Ge1 O6 Si2 in C2 (shear strain of +1.5% between the [010] and [100] directions) was studied in rigid-ion Morse (force field), where its energy relative to the unstrained cell equals 0.342 meV/atom and its shear stress equals 0.535 GPa.
Within optB88-vdW, Pb2ZnSe3 in I4/mmm is found to have an energy of formation of -0.54 eV/atom.
Within LDA (VWN), ordered Ta0.25Nb0.75N in C2 (C2-type order, 38% pairs of dissimilar atoms) (remark: doubtful: it includes the strain energy of another functional's geometry) is found to have an energy relative to the C2 order with 50% unlike pairs of -0.165 meV/atom.
Within r2SCAN+rVV10, Ge2 S3 Sc2 Se2 in P3m1 (-1% (0001) biaxial strain) is found to have a calculated smallest direct gap of 1.046 eV.
Cd2 F6 Pb1 in I4/mmm (-1.5% (001) biaxial strain) was studied in HSE06@PBE, where its calculated smallest direct gap equals 4.976 eV.
Within GGA-PBE, δ-molybdenum mononitride in P6_3mc (+1% biaxial strain parallel to (0001), zero out-of-plane strain) is found to have a density of states within about 0.4 eV of the Fermi level of 0.409 states/eV per atom, an energy relative to the unstrained cell of 4.248 meV/atom and a mean in-plane stress, positive in tension of 6.694 GPa.
SnHfSi2O8 in Pm (Pm order with 44% unlike pairs) was studied in MACE-MPA-0 (machine-learned potential) (remark: doubtful: a label or description may not fit the structure that was computed), where its energy relative to the Pm order with 22% unlike pairs equals 0.000 meV/atom.
α-germanium telluride in R3m was studied in rev-vdW-DF2, where its volume equals 27.6 Å³/atom. Measurements on GeTe (Fm-3m) find a volume of 27.16 Å³/atom (diffraction).
lead telluride in P6_3/mmc was studied in PET-OMat-S (machine-learned potential), where its volume equals 43.8 Å³/atom. In experiments on PbTe (Fm-3m), the volume is 33.61 Å³/atom (298 K, diffraction).
InAlAsSb in Pmm2 was studied in GGA-PBE, where its density of states within about 0.2 eV of the Fermi level equals 0.399 states/eV per atom.
tin monoxide in Pmn2_1 was studied in HSE03, where its calculated smallest direct gap equals 2.575 eV. Measurements on SnO (P4/nmm) find a smallest direct gap of 2.27 eV.
Within WC, Li1 Pd2 Y3 Zn2 in R-3m is found to have a density of states within about 0.2 eV of the Fermi level of 1.052 states/eV per atom.
ZrHfCN in Cm (+1% biaxial strain in the (010) plane) was studied in revPBE, where its volume equals 12.7 Å³/atom.
Al3 As4 B1 in Amm2 was studied in GFN1-xTB (tight binding), where its volume equals 19.5 Å³/atom.
rutile CrO2 in P42/mnm (-0.8% biaxial strain in the (110) plane) was studied in GGA-PBE, where its net moment equals 0.67 μB/atom. Measurements on unstrained CrO2 (rutile, P42/mnm) find a saturation moment per atom of 0.67 μB (0 K).
Within GGA-PBE, rock-salt HfC in Fm-3m (+1% biaxial strain in the (001) plane) is found to have a lowest optical phonon at the zone centre (negative if imaginary) of 396.9 cm⁻¹.
Co1 Fe1 in R-3m was studied in PW91, where its volume equals 11.4 Å³/atom. In experiments on Co1 Fe1 (Pm-3m), the volume is 11.66 Å³/atom (diffraction).
Within r²SCAN, zincblende indium phosphide in F-43m (uniaxially strained by +0.75% along [110]) is found to have a volume of 25.8 Å³/atom. In the lab, unstrained InP (F-43m) shows a volume of 25.27 Å³/atom (diffraction).
Ba1 Ca1 Hf1 O6 Sn1 in F-43m was studied in GGA-PBEsol, where its volume equals 13.7 Å³/atom.
Within GGA-PBEsol, ordered Mg0.5Zn0.5O in P3m1 is found to have a mean electron mass of 0.25 m_e.
BeZn2 in Amm2 (+1% biaxial strain in the (100) plane) was studied in MACE-MPA-0 (machine-learned potential), where its energy relative to the unstrained cell equals 0.917 meV/atom and its mean in-plane stress, positive in tension equals 1.170 GPa.
C1 Fe4 Sn1 Ti2 in P4/mmm was studied in SevenNet-l3i5 (machine-learned potential) (remark: doubtful: it relaxed to a cell whose proportions differ from the given one's by over 8%; without LO-TO splitting), where its top optical phonon equals 295 cm-1.
Within PET-MAD-S 1.6 (machine-learned potential), S1 Se7 Sn1 W3 in P3m1 (remark: doubtful: it includes the strain energy of another functional's geometry) is found to have an energy of formation of -0.41 eV/atom.
Hg1 Mn2 Sn1 in Pmmm was studied in MACE-MPA-0 (machine-learned potential), where its volume equals 18.3 Å³/atom.
Within GGA-PBEsol, Ni4 Pt1 Zn5 in C2/m (uniaxially strained by -3% along [100]) is found to have a longest distance from Ni to its first shell of neighbours of 2.772 Å and a mean transverse strain of 1.270 %.
Within r²SCAN, Cu6AlGe in Pmm2 (+2% biaxial strain in the (100) plane) is found to have a density of states within about 0.2 eV of the Fermi level of 0.278 states/eV per atom, an energy relative to the unstrained cell of 7.448 meV/atom and a mean in-plane stress, positive in tension of 4.642 GPa.
nickel orthotitanate in Fd-3m was studied in GGA-PBE, where its mean electron mass equals 2.60 m_e.
vanadium pentoxide in I4/mmm was studied in GGA-PBEsol, where its volume equals 15.2 Å³/atom. Experimentally, V2O5 (Pmmn) has a volume of 12.65 Å³/atom (diffraction).
In1 Na1 Te2 in I4/mcm was studied in HSE06@PBE, where its calculated band gap equals 1.31 eV.
Within GGA-PBE, a sheet of HfSTe (+1.2% biaxial strain in its plane) (remark: doubtful) is found to have an electron affinity of 4.58 eV.
Within r²SCAN, YLiOSe in P3m1 is found to have a volume of 18.9 Å³/atom.
Cd3 O4 Sn1 in P3m1 was studied in GGA-PBEsol, where its density of states within about 0.2 eV of the Fermi level equals 0.155 states/eV per atom.